Cd3Hg2S4Te (Imm2), -1.5% biaxial strain in the (100) plane by PBEsol (remark: without LO-TO splitting) -> highest zone-center phonon frequency 276 cm-1
nickel copper carbide Ni6Cu2C (Fm-3m), on the lattice of Ni6Zn2C by revTPSS -> density of states within about 0.2 eV of the Fermi level 1.045 states/eV per atom
chromium bismuth oxide CrBiO4 (C2/c) by r2SCAN -> density of states within about 0.4 eV of the Fermi level 0.247 states/eV per atom, spin polarisation near the Fermi level 99.83 %, largest spin moment on one atom 0.867 μB
iron monoboride (P-6m2), +0.75% biaxial strain in the (11-20) plane by MS-PBEl -> calculated band gap 0.00 eV; vs expt.: unstrained FeB (Pnma): band gap 0 eV (a metal, no gap)
lithium ruthenium fluoride LiRuF6 (P312) by r²SCAN-L -> net magnetic moment 0.38 μB/atom
Cu3PS4 (P-43m) by PET-OMAD-S (machine-learned potential) -> shear modulus (Hill average) 33.52 GPa, Young's modulus (Hill average) 89.88 GPa, elastic constant C11 121.2 GPa, elastic constant C12 80.32 GPa, elastic constant C44 46.73 GPa, Poisson's ratio (Hill average) 0.341
ZnCdSe2 (P3m1), 2 + 2 superlattice by PBEsol -> mean lattice thermal conductivity at 300 K 4.518 W/(m K), lattice thermal conductivity across the c axis at 300 K 4.772 W/(m K), lattice thermal conductivity along the c axis at 300 K 4.008 W/(m K), mean lattice thermal conductivity at 300 K with a single isotope of each element 4.623 W/(m K)
YScHf intermetallic (I4mm) by PBEsol -> phonon-limited resistivity at 300 K 97.5 μΩ cm
Pd4Ni (Immm), on the lattice of Rh4Ni by PBEsol -> lowest optical phonon at the zone centre (negative if imaginary) 79.62 cm⁻¹
TiNb2Al9 (Fmmm), at 7.5 GPa by r2SCAN -> longest distance from Ti to its first shell of neighbours 2.822 Å, change in volume -5.102 %
α-arsenic tritelluride, -3% uniaxial strain along [001] by SCAN+rVV10 -> volume 28.2 Å³/atom; vs expt.: unstrained As2Te3 (C2/m): volume 28.35 Å³/atom (300 K, diffraction)
CaHfIr2Al intermetallic (I-4m2) by PBEsol -> lowest optical phonon at the zone centre (negative if imaginary) 104.0 cm⁻¹, resistivity from phonons at 300 K (in the basal plane) 27.73 μΩ cm, resistivity from phonons at 300 K (along c) 20.36 μΩ cm, electron-phonon coupling constant λ 0.290, electrons' mean free path at 300 K 7.687 nm
MnGa (Cmcm) by HSE06 -> net magnetic moment 1.92 μB/atom
Ga2Al2N3P (Pmm2) by PET-OMAD-S (machine-learned potential) -> bulk modulus 147 GPa
barium lanthanum ruthenium oxide Ba2LaRuO6 (P-1), at 16 GPa by PET-OMat-S (machine-learned potential) (remark: not the ground state) -> volume 14.4 Å³/atom; vs expt.: Ba2LaRuO6 (P-1) at ambient pressure: volume 15.59 Å³/atom (diffraction)
Ca2MgNP (P4/mmm) by revPBE0 -> volume 19.0 Å³/atom
scandium yttrium tantalum oxide ScYTa2O8 (P2) by N12 (remark: doubtful: it includes the strain energy of another functional's geometry) -> formation energy -3.18 eV/atom
A15 V3Ir, +2.4% biaxial strain in the (111) plane by PET-OMAD-S (machine-learned potential) -> volume 13.6 Å³/atom; vs expt.: unstrained V3Ir (Pm-3n): volume 13.70 Å³/atom (diffraction)
YRuGa intermetallic (P-62m), on the lattice of ScRuGa by HSE06 -> calculated band gap 0.00 eV
titanium vanadium germanide TiVGe (I4/mmm) by LDA -> calculated band gap 0.00 eV
rock-salt cadmium(II) oxide, -2.4% uniaxial strain along [001] by r2SCAN (remark: doubtful: the gap is so narrow that the bands may be crossed or inverted) -> calculated band gap 0.03 eV; vs expt.: unstrained CdO (Fm-3m): band gap 0.84 eV (100 K, thermoreflectance)
YTiPt (P4/nmm), on the lattice of YScPt by PBEsol+DMFT -> largest lasting moment of a d shell in the paramagnet 0.145 μB, largest instantaneous moment of a d shell 1.619 μB, mass enhancement of the quasiparticles 1.075
cadmium mercury zinc selenide CdHg4Zn3Se8 (R3m) by PBEsol -> lowest optical phonon at the zone centre (negative if imaginary) 14.88 cm⁻¹, mean lattice thermal conductivity at 300 K 1.017 W/(m K), lattice thermal conductivity across the c axis at 300 K 1.158 W/(m K), lattice thermal conductivity along the c axis at 300 K 0.735 W/(m K), mean lattice thermal conductivity at 300 K with a single isotope of each element 1.027 W/(m K)
AuSn intermetallic (P6/mmm) by PBEsol (remark: without LO-TO splitting) -> highest zone-center phonon frequency 147 cm-1